Calculated properties

At the PBEsol level, SrCaAl4Si4 (P2/m, No. 10) (-2% biaxial strain in the (001) plane) (remark: doubtful) shows an electronic DOS in a window of about ±0.2 eV centered on the Fermi energy of 0.109 states/eV per atom.
According to revPBE+D3(BJ), Cu2NI (C2, No. 5) has an electronic DOS in a window of about ±0.2 eV centered on the Fermi energy of 0.684 states/eV per atom and an average vF of 3.290 10⁵ m/s.
According to revPBE, ZnCu2 (I4/mmm) has an electronic DOS in a window of about ±0.2 eV centered on the Fermi energy of 0.304 states/eV per atom and an average vF of 10.79 10⁵ m/s.
At the PBE+rVV10L level, CdSrCuO3 (Imm2, No. 44) shows an electronic DOS in a window of about ±0.2 eV centered on the Fermi energy of 0.122 states/eV per atom.
According to PBEsol, η2-AlCu (C2/m, No. 12) (+0.8% uniaxial strain along [100]) has an electronic DOS in a window of about ±0.2 eV centered on the Fermi energy of 0.205 states/eV per atom, a ΔE vs. the undeformed cell of 0.476 meV atom⁻¹ and a σ_uniaxial (tensile > 0) of 1.321 GPa.
At the r²SCAN level, Te (tellurium) (Pm-3m, No. 221) (at 2 GPa) shows an electronic DOS in a window of about ±0.2 eV centered on the Fermi energy of 0.526 states/eV per atom and an average vF of 16.45 10⁵ m/s.
According to PBE, double perovskite Ba2CoWO6 (+1.5% biaxial strain in the (001) plane, other dimensions held) has an electronic DOS in a window of about ±0.2 eV centered on the Fermi energy of 0.475 states/eV per atom, a spin polarization near the Fermi level of -100 % and a max. atomic spin moment ms of 2.574 μ_B. Measurements on unstrained Ba2CoWO6 (cubic double perovskite, rock-salt ordered, Fm-3m) find an ordered moment of 2 μB (powder, for Co, 2 K, neutron diffraction).
At the MS2 level, B2 W0.5Mo0.5 (Pm-3m, No. 221) shows an electronic DOS in a window of about ±0.2 eV centered on the Fermi energy of 0.491 states/eV per atom and an average vF of 6.324 10⁵ m/s.
According to PBEsol, NbTiCSi (P4/mmm, No. 123) (at 3 GPa) has an electronic DOS in a window of about ±0.2 eV centered on the Fermi energy of 0.441 states/eV per atom and an average vF of 4.867 10⁵ m/s.
At the MS2 level, Si4C3Ge (Amm2, No. 38) shows an electronic DOS in a window of about ±0.2 eV centered on the Fermi energy of 0.097 states/eV per atom.
At the LDA level, Fe2Co2N (P4/mmm, No. 123) (-1.6% biaxial strain in the (001) plane) shows an electronic DOS in a window of about ±0.2 eV centered on the Fermi energy of 1.135 states/eV per atom, a spin polarization near the Fermi level of -23.65 % and a max. atomic spin moment ms of 1.988 μ_B.
At the PBE level, LiSi2C4 (Amm2, No. 38) (on the lattice of LiGe2C4) shows an electronic DOS in a window of about ±0.2 eV centered on the Fermi energy of 0.283 states/eV per atom.